Calculated properties

NaCl-type sodium iodide was studied in HSE06, where its mean atomic volume equals 34 Å³/atom. When NaI (Fm-3m) is measured, the volume is 33.90 Å³/atom (diffraction).

calcium metatantalate (CaTa2O6) (space group Pnma) was studied in r2SCAN, where its mean atomic volume equals 12 Å³/atom. In the lab, CaTa2O6 (Pnma) shows a volume of 12.41 Å³/atom (diffraction).

Within BLYP, V2GeC MAX phase is found to have a mean atomic volume of 12 Å³/atom.

InF3 (space group R-3c) was studied in RPBE, where its mean atomic volume equals 18 Å³/atom. As measured, it has a volume of 15.19 Å³/atom (diffraction).

Within revTPSS, barium tantalum selenide (Ba3Ta2Se9) (space group P2_1/c) is found to have a mean atomic volume of 28 Å³/atom. As measured, it has a volume of 28.37 Å³/atom (273 K, diffraction).

Within revPBE+D3, BiCu3O8Se2Cl francisite is found to have a mean atomic volume of 15 Å³/atom. In the lab, it shows a volume of 14.73 Å³/atom (diffraction).

Within B3LYP, BiCsGeS4 (space group P2_1/c) is found to have a mean atomic volume of 34 Å³/atom. In experiments on BiCsGeS4 (P21/c), the volume is 28.72 Å³/atom (153 K, diffraction).

Within vdW-DF2, barium zinc fluoride (BaZnF4) (space group Cmc2_1) is found to have a mean atomic volume of 16 Å³/atom. Experiment gives BaZnF4 (Cmc21) a volume of 14.79 Å³/atom (10 K, diffraction).

rock-salt lead(II) telluride (space group Fm-3m) was studied in revPBE+D3, where its mean atomic volume equals 33 Å³/atom. In the lab, it shows a volume of 33.36 Å³/atom (120 K, diffraction).

europium (Eu) (space group Im-3m) was studied in PBEsol, where its mean atomic volume equals 38 Å³/atom.

Within MS2, barium iron selenide (BaFe2Se3) (space group Pnma) is found to have a mean atomic volume of 25 Å³/atom. In experiments on it, the volume is 24.50 Å³/atom (5 K, diffraction).

Within LDA, CdI2-type tin(IV) selenide is found to have a mean atomic volume of 25 Å³/atom. Experiment gives it a volume of 25.64 Å³/atom (diffraction).

MnSO4 (space group Cmcm) was studied in RPBE, where its mean atomic volume equals 13 Å³/atom. In the lab, MnSO4 (Cmcm) shows a volume of 12.09 Å³/atom (diffraction).

rock-salt ThC (space group Fm-3m) was studied in SCAN, where its mean atomic volume equals 19 Å³/atom.

Within vdW-DF2, CdCs2Ge3Se8 (space group P2_12_12_1) is found to have a mean atomic volume of 35 Å³/atom. In experiments on it, the volume is 31.10 Å³/atom (293 K, diffraction).

Within PBEsol, full-Heusler InMnCu2 is found to have a mean atomic volume of 14 Å³/atom. In experiments on it, the volume is 14.80 Å³/atom (diffraction).

D019 CdMg3 was studied in r2SCAN, where its mean atomic volume equals 21 Å³/atom.

rock-salt titanium mononitride (space group Fm-3m) was studied in rev-vdW-DF2, where its mean atomic volume equals 9 Å³/atom. In the lab, TiN (Fm-3m) shows a volume of 9.51 Å³/atom (diffraction).

zinc-blende ZnS (space group F-43m) was studied in SCAN, where its mean atomic volume equals 19 Å³/atom. Measurements on it find a volume of 19.78 Å³/atom (diffraction).

Within vdW-DF-cx, EuLi2GeS4 (space group I-42m) is found to have a mean atomic volume of 20 Å³/atom.

Within optB88-vdW, K4Si23 (space group Pm-3n) is found to have a mean atomic volume of 20 Å³/atom. In the lab, it shows a volume of 20.24 Å³/atom (diffraction).

C15 Fe2Gd (space group Fd-3m) was studied in rVV10, where its mean atomic volume equals 16 Å³/atom.

CaSnO3 (space group Pnma) was studied in LDA, where its mean atomic volume equals 12 Å³/atom. Experimentally, it has a volume of 12.42 Å³/atom (diffraction).

L12 Ni3Fe was studied in PBE, where its mean atomic volume equals 11 Å³/atom. Measurements on Ni3Fe (Pm-3m) find a volume of 11.14 Å³/atom (diffraction).